Experiment gives unstrained Bi2GeO5 (Cmc21) a volume of 14.46 Å³/atom (diffraction). r²SCAN predicts that Bi2GeO5 [Cmc21] (+2% biaxial strain in the (100) plane) has a volume of 15.0 Å3/atom.

rev-vdW-DF2 predicts that TiSTe [R-3m] has a volume of 23.3 Å3/atom.

r²SCAN gives SrTiF6 [R-3m] a volume of 12.9 Å3/atom.

HSE06 gives CoCu3Al3 [R3m] (remark: doubtful) a volume of 13.2 Å3/atom.

r²SCAN gives Cr4Ru [I4/m] (-2% biaxial strain in the (100) plane) a volume of 11.5 Å3/atom.

r²SCAN gives Fe3Si2 [R-3m] (remark: doubtful) a volume of 12.8 Å3/atom.

Measurements on C28H16S2 (P21/c) find a volume of 10.14 Å³/atom (113 K, diffraction). r2SCAN+D3(BJ) gives C28H16S2 [P21/c] a volume of 9.9 Å3/atom.

r2SCAN+D3(BJ) gives HfSSe [C2/m] (at 1.5 GPa) a volume of 22.7 Å3/atom.

r²SCAN gives Ca2ZnNSb [P21/m] (+1% biaxial strain in the (100) plane) a volume of 22.2 Å3/atom.

rev-vdW-DF2 predicts that VSn2S2Te2Se2 [C2/m] has a volume of 25.2 Å3/atom.

GGA-PBEsol predicts that MgNi2O3 [Immm] (remark: not the ground state) has a volume of 9.0 Å3/atom.

r²SCAN predicts that IrCu2Al4 [Cmmm] has a volume of 14.3 Å3/atom.

HSE06+D3 gives HfS3 [P21/m] (+1.5% uniaxial strain along [100]) a volume of 20.8 Å3/atom.

r²SCAN predicts that Pt3CuGe6 [R-3m] (+3% uniaxial strain along [0001]) has a volume of 17.7 Å3/atom.

r2SCAN+D3(BJ)-ATM predicts that Cu3CS4 [I-42m] (+1% uniaxial strain along [001]) has a volume of 15.2 Å3/atom.

Experimentally, Mg3P2O8 (P21/c) has a volume of 12.24 Å³/atom (296 K, diffraction). PET-OMat-S (machine-learned potential) predicts that Mg3P2O8 [Cmce] has a volume of 10.2 Å3/atom.

Experimentally, AlSb (F-43m) has a volume of 28.86 Å³/atom (diffraction). r²SCAN predicts that wurtzite AlSb has a volume of 29.6 Å3/atom.

SCAN predicts that BaHfAs2O8 [P-3m1] has a volume of 16.1 Å3/atom.

In the lab, NbS (P-6m2) shows a volume of 15.55 Å³/atom (diffraction). MS-PBEl predicts that NbS [I41md] has a volume of 15.5 Å3/atom.

HSE06 gives KAlTe2 [P42/m] a volume of 49.7 Å3/atom.

As measured, unstrained Sb4Te3 (R-3m) has a volume of 31.50 Å³/atom (293 K, diffraction). optPBE-vdW predicts that Sb4Te3 [R-3m] (-0.75% biaxial strain in the (0001) plane) has a volume of 33.7 Å3/atom.

In experiments on unstrained Nb3B4 (Immm), the volume is 10.97 Å³/atom (diffraction). PET-MAD-S 1.6 (machine-learned potential) predicts that Nb3B4 [Immm] (+1.6% biaxial strain in the (010) plane) has a volume of 10.8 Å3/atom.

HSE06 gives MgSnPBi [I212121] a volume of 30.2 Å3/atom.

PBEsol+D3(BJ) predicts that CSe2 [P42/mnm] (at 0.5 GPa) has a volume of 24.5 Å3/atom.

r²SCAN predicts that LiAgIn2Se4 [Fmm2] has a volume of 27.0 Å3/atom.

GGA-PBE predicts that HfV2Sn3 [Cmcm] has a volume of 20.2 Å3/atom.

HSE06 predicts that Ta3W [Immm] has a volume of 17.5 Å3/atom.

r²SCAN gives RbCrSe2O8 [P-3] a volume of 15.2 Å3/atom.

Measurements on unstrained PdSe2 (Pbca) find a volume of 21.20 Å³/atom (diffraction). PET-OMat-S (machine-learned potential) gives 1T-PdSe2 [P-3m1] (-1% uniaxial strain along [1-100]) a volume of 20.7 Å3/atom.

r²SCAN predicts that InSbTe2 [C2/m] has a volume of 37.8 Å3/atom.

In the lab, unstrained C2N4O4S3 (C2/c) shows a volume of 15.61 Å³/atom (293 K, diffraction). r2SCAN+rVV10 gives C2N4O4S3 [C2/c] (-3% biaxial strain in the (001) plane) a volume of 14.0 Å3/atom.

SCAN+rVV10 gives RuNi2Si4 [R-3m] a volume of 13.1 Å3/atom.